compound  symmetry  system  theory  remark  result  expt.
ZrSn₇O₁₆  P1, No. 1  -  r2SCAN  -  highest zone-centre vibration of the computed cell 745.0 cm⁻¹; energy of mixing from ZrO2 and SnO2 in the Pbca structure 6.185 meV/atom  -
SrV₂O₆  C2/m, No. 12  6 GPa  r2SCAN  without LO-TO splitting  highest zone-center phonon frequency 931 cm-1  -
NbCoGa2  P4/mmm  -  PBEsol+SOC  -  net magnetic moment 0.1 μB/atom  -
Tl₃In₂Cl₂Br₃  Cm, No. 8  -2.4% (001) biaxial strain  RS-DDH  -  computed smallest direct gap 3.060 eV  -
HfTi₂S₆  P3̄1m, No. 162  -1% (0001) biaxial strain  HSE06+D3(BJ)  -  volume 19 Å³/atom  -
TaRuCu  I4mm, No. 107  -  PBEsol  -  phonon-limited resistivity at 300 K 24 μΩ cm  -
ZrTi₃  Cmcm, No. 63  -  PBEsol  -  volume 18 Å³/atom  -
In₄GeP₂S  I4̄2m, No. 121  -  mBEEF  -  computed smallest direct gap 0.687 eV  -
LaBiAl₂O₆  R3, No. 146  +1% (0001) biaxial strain  r2SCAN  -  lattice constant a 5.425 Å; lattice constant c 13.10 Å; density 7.428 g/cm³; mean distance to the nearest neighbour 2.009 Å; shortest distance from Al to its first shell of neighbours 1.886 Å; longest distance from Al to its first shell of neighbours 1.963 Å  -
SnSi₇  P4̄m2, No. 115  -1.2% (001) biaxial strain  PBEsol  -  volume 21 Å³/atom  -
TaWV₂S₈  Pmm2, No. 25  +1.6% (010) biaxial strain  rVV10  -  density of states within about 0.4 eV of the Fermi level 0.471 states/eV per atom; spin polarisation near the Fermi level -13.24 %; largest spin moment on one atom 1.103 μB; energy relative to the unstrained cell 6.635 meV/atom; mean in-plane stress, positive in tension 3.463 GPa  -
Zn₇S₂Se₂Te₃  C2/m, No. 12  constrained to the Sn₇S₂Se₂Te₃ lattice  r2SCAN  without LO-TO splitting  highest zone-center phonon frequency 371 cm-1  -
Hf₃Zn  P4/mmm, No. 123  -  r2SCAN  -  computed band gap 0.0 eV  -
Hf₃ZrGe₄Sb₄  I4mm, No. 107  2 GPa  PET-OMat-S (machine-learned potential)  without LO-TO splitting  highest zone-center phonon frequency 217 cm-1  -
LiBa2AgSb2  P-6m2  -  LDA  doubtful: the gap is so narrow that the bands may be inverted  mean electron effective mass 0.29 m_e  -
Ag2Sn3  P-3m1  on the lattice of Ag2In3  HSE06  -  computed band gap 0.0 eV  -
stannite Cu₂ZnGeSe₄  -  +1.8% shear, axes [001] and [100]  HSE06  -  computed band gap 0.9 eV  unstrained Cu2ZnGeSe4 (phase not stated): band gap 1.57 eV (300 K, direct, average or recommended value)
YRhIn₂  Cmcm, No. 63  +1.6% (100) biaxial strain  r2SCAN+SOC  -  density of states within about 0.2 eV of the Fermi level 0.556 states/eV per atom; energy relative to the unstrained cell 2.945 meV/atom; mean in-plane stress, positive in tension 1.166 GPa  -
RuPtCuAl  F-43m  -  N12  -  lowest optical phonon at the zone centre (negative if imaginary) 146.8 cm⁻¹  -
Pd₃In  Pm3̄m, No. 221  uniaxial [001] strain of +1%  HSE06  -  computed band gap 0.0 eV  -
Zn₂Hg₂SeTe₃  Pmm2, No. 25  -  HSE06  -  highest zone-centre vibration of the computed cell 176.6 cm⁻¹  -
MgAgZn  P6̄m2, No. 187  -  AM05  -  formation energy -0.1 eV/atom  -
TiMnNiAl  F4̄3m, No. 216  -  PBEsol  -  lowest optical phonon at the zone centre (negative if imaginary) 253.5 cm⁻¹  -
Al5As3Sb2  Imm2  +3% biaxial strain in the (001) plane, other dimensions held  HSE06  -  computed smallest direct gap 1.546 eV  -
Sn₄ZrS₉Te  P3m1, No. 156  -  HSE06+D3(BJ)  -  elastic constant C33 42.66 GPa; elastic constant C44 13.04 GPa; Poisson's ratio (Hill average) 0.252  -
Sr₃CuAg₂As₃  R32, No. 155  -2% (101̄0) biaxial strain  HSE06  -  volume 24 Å³/atom  -
W₅Mo  Cmmm, No. 65  -  EAM (force field)  -  volume 16 Å³/atom  -
Ba₂V₃O₉  P2₁, No. 4  +0.5% (001) biaxial strain  r2SCAN  -  volume 15 Å³/atom  unstrained Ba2V3O9 (P21): volume 14.70 Å³/atom (diffraction)
CaSn2As  P4/mmm  -  PBEsol  -  volume 24 Å³/atom  -
Sr2Au  Cmce  -  HSE06  -  computed band gap 0.0 eV  -
BaSb₂B₂O₇  R32, No. 155  -  PBEsol  -  hole mass (harmonic mean over directions) 1.053 m_e; shear modulus (Hill average) 25.35 GPa; Young's modulus (Hill average) 68.92 GPa; elastic constant C11 158.5 GPa; elastic constant C12 81.72 GPa  -
Bi2TeS  R3m  -  PBEsol  -  volume 28 Å³/atom  -